Simulation summary

- Ag4AuSn in C2: HSE06 volume 18.5 Å^3/atom
- HgPbTeSe in Pmm2: PBEsol volume 36.8 Å^3/atom
- Sr₃CaO₄ in Pm3̄m: AM05 volume 16.3 Å^3/atom
- Gd₄Pd₃PtBi₄ in P4̄3m: HSE06 volume 25.4 Å^3/atom
- CuPt-ordered Ga₂PAs, biaxially strained by +1% in the (0001) plane: PBEsol volume 21.7 Å^3/atom
- Cu₃Sn in P6₃/mmc, biaxially strained by +1.5% in the (112̄0) plane: PBEsol volume 14.0 Å^3/atom [experiment: unstrained Cu3Sn (Cmcm): volume 14.27 Å³/atom (293 K, diffraction)]
- V₆CoPd in Pm3̄: SCAN volume 12.8 Å^3/atom
- Cd₄Br₃Cl₅ in Pm: rVV10 volume 26.9 Å^3/atom
- RbTlBa₂Br₆ in R3: r2SCAN volume 44.1 Å^3/atom
- RbBeCl₃ in Cmc2₁, +0.8% uniaxial strain parallel to [001]: PET-OMat-S (machine-learned potential) volume 29.4 Å^3/atom
- Li₂CdBr₄ in P4̄2m: MACE-MPA-0 (machine-learned potential) volume 31.1 Å^3/atom
- Fe₂Ni in C2/m: SevenNet-l3i5 (machine-learned potential) volume 11.7 Å^3/atom